{"compound": "Mo2WNbS8", "space_group": "P-6m2", "method": "rVV10", "remark": "doubtful", "average DOS within approximately ±0.4 eV of the Fermi level [states/eV per atom]": 0.195}
{"compound": "CaNa2OF2", "space_group": "P4/mmm", "system": "-0.5% uniaxial strain parallel to [001]", "method": "PET-MAD-S 1.6+D3(BJ) (machine-learned potential)", "average volume per atom [Å^3/atom]": 16}
{"compound": "Ti2WHfO8", "space_group": "Pm", "method": "DFT (PBEsol)", "cell parameter a [Å]": 4.721, "b [Å]": 2.993, "cell parameter along the c axis [Å]": 9.433, "ρ_calc [g cm⁻³]": 7.303, "average nearest-neighbor distance ⟨dNN⟩ [Å]": 1.965, "lattice angle β of the conventional cell [deg]": 90.74}
{"compound": "chalcopyrite LiInSe2", "space_group": "I-42d", "method": "DFT (PBEsol)", "average volume per atom [Å^3/atom]": 26}
{"compound": "ordered Ba0.5Sr0.5HfO3", "space_group": "P4/mmm", "system": "P = 3 GPa", "method": "DFT (PBEsol)", "calculated band gap [eV]": 3.6}
{"compound": "TiCoPSb", "space_group": "P3m1", "system": "P = 2 GPa", "method": "SevenNet-l3i5 (machine-learned potential)", "average volume per atom [Å^3/atom]": 16}
{"compound": "ordered Hg0.5Zn0.5Al3", "space_group": "P4/mmm", "system": "(110)-plane biaxial strain: +2.4%", "method": "DFT (PBEsol)", "average volume per atom [Å^3/atom]": 17}
{"compound": "ordered Mg0.5Zn0.5O", "space_group": "P3m1", "system": "-2% uniaxial strain parallel to [0001]", "method": "DFT (PBE)", "average volume per atom [Å^3/atom]": 12}
{"compound": "epsilon-FeSi-type NiSi", "system": "+1.5% uniaxial strain parallel to [110]", "method": "SevenNet-0 (machine-learned potential)", "average volume per atom [Å^3/atom]": 12, "expt.": "unstrained NiSi (Pnma): volume 12.09 Å³/atom (diffraction)"}
{"compound": "AlTlSb2", "space_group": "P-4m2", "method": "SevenNet-l3i5 (machine-learned potential)", "bulk elastic modulus [GPa]": 37}
{"compound": "Cu2InGaO4", "space_group": "C2/m", "system": "+1% uniaxial strain along [001]", "method": "r2SCAN meta-GGA", "average volume per atom [Å^3/atom]": 12}
{"compound": "W2Ta3C5", "space_group": "R-3m", "method": "DFT (PBEsol)", "lowest q = 0 optical phonon frequency ν_opt (minus sign if imaginary) [cm⁻¹]": 58.44}
{"compound": "NiIr11", "space_group": "P-6m2", "system": "P = 2 GPa", "method": "PET-OMAD-S (machine-learned potential)", "remark": "without LO-TO splitting", "ω_max(Γ) [cm⁻¹]": 264}
{"compound": "CSiO4", "space_group": "F-43m", "method": "DFT (PBEsol)", "effective mass of electrons [m0]": 0.65}
{"compound": "Ga4AsBi3", "space_group": "Amm2", "system": "in the unit cell of Ga4AsSb3", "method": "AM05", "average DOS within approximately ±0.2 eV of the Fermi level [states/eV per atom]": 0.097}
{"compound": "GaAs", "space_group": "P63/mmc", "method": "DFT (PBE)", "average volume per atom [Å^3/atom]": 20, "expt.": "GaAs (F-43m): volume 22.59 Å³/atom (diffraction)"}
{"compound": "ordered Ge0.5Si2.5N4", "space_group": "Pm", "system": "(010)-plane biaxial strain: -1.5%", "method": "DFT (PBEsol)", "E_strain [meV atom⁻¹]": 8.009, "mean biaxial stress (tension positive) [GPa]": -7.946}
{"compound": "Al11Ni2TaTi2", "space_group": "P4mm", "system": "(100)-plane biaxial strain: +3%", "method": "PET-OMat-S (machine-learned potential)", "E_strain [meV atom⁻¹]": 16.14, "mean biaxial stress (tension positive) [GPa]": 5.482}
{"compound": "ordered W0.5Mo0.5O3", "space_group": "Imma", "method": "DFT-LDA", "cell parameter a [Å]": 7.456, "b [Å]": 7.457, "cell parameter along the c axis [Å]": 7.818, "ρ_calc [g cm⁻³]": 5.742, "average nearest-neighbor distance ⟨dNN⟩ [Å]": 1.811, "shortest W–neighbor distance in the first coordination shell [Å]": 1.750}
{"compound": "layered hexagonal AlN", "space_group": "P6_3/mmc", "method": "r2SCAN meta-GGA", "formation enthalpy [eV per atom]": -1.6, "expt.": "AlN (hexagonal, P63mc): formation enthalpy -78.47 kcal/mol"}
{"compound": "AlYO3", "space_group": "R-3c", "method": "HSE06@PBE", "calculated smallest valence-to-conduction band gap at the same k-point [eV]": 7.008}
{"compound": "TiOBr2", "space_group": "P4/mmm", "method": "DFT-LDA", "calculated smallest valence-to-conduction band gap at the same k-point [eV]": 0.554}
{"compound": "GeSc2Se2Te2", "space_group": "I-4m2", "method": "r2SCAN meta-GGA", "effective mass of electrons [m0]": 0.50}
{"compound": "CuPt-ordered In0.5Ga0.5Sb", "system": "+2% uniaxial strain parallel to [0001]", "method": "DFT (PBE)", "average volume per atom [Å^3/atom]": 34}
{"compound": "Sb2Te3", "space_group": "R-3m", "system": "(0001)-plane biaxial strain: +1%", "method": "PBEsol+D3", "average volume per atom [Å^3/atom]": 31, "expt.": "unstrained Sb2Te3 (R-3m): volume 31.97 Å³/atom (302 K, diffraction)"}
{"compound": "TlGaAlSb3", "space_group": "P3m1", "method": "PET-MAD-S 1.6 (machine-learned potential)", "formation enthalpy [eV per atom]": -0.1}
{"compound": "Ti5SiN8", "space_group": "F-43m", "method": "SevenNet-0+D3(BJ) (machine-learned potential)", "formation enthalpy [eV per atom]": -1.4}
{"compound": "TiSiC2", "space_group": "P6_3mc", "system": "(11-20)-plane biaxial strain: -0.8%", "method": "DFT (PBE)", "remark": "doubtful", "directional harmonic mean hole mass ⟨1/mh*⟩⁻¹ [m0]": 1.561}
{"compound": "ordered Na0.5Li0.5NbO3", "space_group": "R3", "system": "(0001)-plane biaxial strain: +1%", "method": "MACE-MPA-0 (machine-learned potential)", "average volume per atom [Å^3/atom]": 12}
{"compound": "MnSe", "space_group": "P6_3/mmc", "system": "+1% uniaxial strain parallel to [0001]", "method": "DFT-LDA", "net spin moment [μ_B/atom]": 0.0}
{"compound": "AgScO2", "space_group": "P4/mmm", "method": "DFT-LDA", "remark": "doubtful", "average DOS within approximately ±0.2 eV of the Fermi level [states/eV per atom]": 0.393}
{"compound": "CoNiSn2", "space_group": "P4/mmm", "method": "DFT-LDA", "average volume per atom [Å^3/atom]": 15}